Calculated properties

- HfNbNi2 (P4/mmm), at 6 GPa: PBEsol (remark: without LO-TO splitting) highest zone-center phonon frequency 211 cm-1
- monoclinic W2Mo2S7Se (#6): r2SCAN+D3(BJ) lattice constant a 5.516 Å, lattice constant b 3.185 Å, lattice constant c 12.46 Å, density 6.543 g/cm³, mean distance to the nearest neighbour 2.410 Å, β of the conventional cell 90.03 °
- triclinic Y2Ga2AlInN6 (#1), P1 order with 43% unlike pairs: HSE06+D3(BJ)-ATM calculated band gap 3.23 eV
- monoclinic AlGa5P6 (#8), +1% biaxial strain in the (100) plane: PET-OMAD-S (machine-learned potential) volume 20.5 Å³/atom
- LiH (Fm-3m): PBEsol (remark: without LO-TO splitting) highest zone-center phonon frequency 629 cm-1; vs expt.: highest zone-centre phonon = 590.4 cm⁻¹ (zone-centre TO phonon)
- Li3Ti2SbO6 (C2/m): PBE density of states within about 0.4 eV of the Fermi level 0.360 states/eV per atom, spin polarisation near the Fermi level 91.77 %, largest spin moment on one atom 0.664 μB
- trigonal AlMoN2 (#164): LDA density of states within about 0.2 eV of the Fermi level 0.278 states/eV per atom, mean Fermi velocity 6.549 10⁵ m/s
- hexagonal CsLaTi2Se6 (#187): PET-OMat-S (machine-learned potential) lowest optical phonon at the zone centre (negative if imaginary) -85.65 cm⁻¹
- hexagonal ordered Zr0.5Ti0.5O (#174): PBEsol formation energy -2.87 eV/atom
- monoclinic HfSnS3O (#8), +3.6% uniaxial strain along [010], other dimensions held: r2SCAN mean electron effective mass 0.43 m_e
- tetragonal Pb2AlNbO6 (#123): PBEsol hole mass (harmonic mean over directions) 0.444 m_e
- orthorhombic In4TeSe2S (#42), -3% biaxial strain in the (001) plane: PET-OMat-S (machine-learned potential) energy relative to the unstrained cell 8.834 meV/atom, mean in-plane stress, positive in tension -1.636 GPa
- monoclinic Co2Pt3Ni (#12): LDA density of states within about 0.2 eV of the Fermi level 1.136 states/eV per atom, spin polarisation near the Fermi level -59.55 %, largest spin moment on one atom 1.835 μB
- cubic SrVO3 (#221), no spin: r2SCAN volume 11.3 Å³/atom; vs expt.: SrVO3 (Pm-3m): volume = 11.35 Å³/atom (diffraction)
- wurtzite Si0.5Ge0.5 (#186), -4.5% uniaxial strain along [11-20], other dimensions held: PET-OMAD-S (machine-learned potential) energy relative to the unstrained cell 21.08 meV/atom, uniaxial stress, positive in tension -7.282 GPa
- orthorhombic BaPbZr2O6 (#38), +1.5% biaxial strain in the (001) plane: AM05 calculated smallest direct gap 3.620 eV
- monoclinic Cs2Ni2Cl3I3 (#8), no spin: PBE calculated band gap 0.00 eV
- GaN (P-6m2): LDA density of states within about 0.2 eV of the Fermi level 0.299 states/eV per atom, mean Fermi velocity 4.873 10⁵ m/s, energy relative to the wurtzite structure 938.0 meV/atom
- 3C-AlN, -1% uniaxial strain along [001]: PBE0+D4 calculated band gap 5.19 eV; vs expt.: unstrained AlN (zincblende, F-43m): band gap = 5.4 eV (298 K)
- rhombohedral SrTiO3 (#160), +2.25% biaxial strain in the (11-20) plane, other dimensions held: LDA (remark: doubtful: the cells may differ in a second way, such as a distortion that only some of them made, so their differences needn't come from the stated change) calculated band gap 2.09 eV; vs expt.: unstrained SrTiO3 (perovskite): band gap = 3.2 eV (approximate value)
- Cu2GaInO4 (P-3m1): r2SCAN volume 12.3 Å³/atom
- cubic Cs2LiInBr6 (#225): SevenNet-0 (machine-learned potential) lowest optical phonon at the zone centre (negative if imaginary) 15.05 cm⁻¹
- tetragonal InAlO3 (#140): PBEsol mean electron effective mass 0.21 m_e
- rhombohedral CrAl3O6 (#146), at 3 GPa: rigid-ion Morse (force field) volume 8.6 Å³/atom
- rhombohedral CrFeO3 (#161), +1% biaxial strain in the (0001) plane: SevenNet-0 (machine-learned potential) energy relative to the unstrained cell 1.680 meV/atom, mean in-plane stress, positive in tension 2.573 GPa
- monoclinic K2WO4 (#12), -0.8% biaxial strain in the (001) plane: PBEsol mean electron effective mass 0.57 m_e
- TaW2HfSe8 (P-6m2): rSCAN density of states within about 0.4 eV of the Fermi level 0.270 states/eV per atom
- Mn4SeTe3 (P4mm): PBE+D3(BJ) (remark: not the ground state) formation energy -0.10 eV/atom
- rhombohedral Nb3Mo3CoAg (#146), -0.75% biaxial strain in the (0001) plane: PBE lattice constant a 7.096 Å, lattice constant c 8.871 Å, density 9.445 g/cm³, mean distance to the nearest neighbour 2.542 Å, shortest distance from Ag to its first shell of neighbours 2.823 Å, longest distance from Ag to its first shell of neighbours 2.851 Å
- Sb2Se3, isolated sheet: PBE+D3(BJ) ionization energy 5.56 eV
- monoclinic Ge2Sb2S5 (#8), +1.6% uniaxial strain along [001]: LDA (remark: doubtful: the cells may differ in a second way, such as a distortion that only some of them made, so their differences needn't come from the stated change) calculated smallest direct gap 0.313 eV
- orthorhombic TiRu2IrO8 (#47), on the lattice of HfRu2IrO8: PBE net magnetic moment 0.02 μB/atom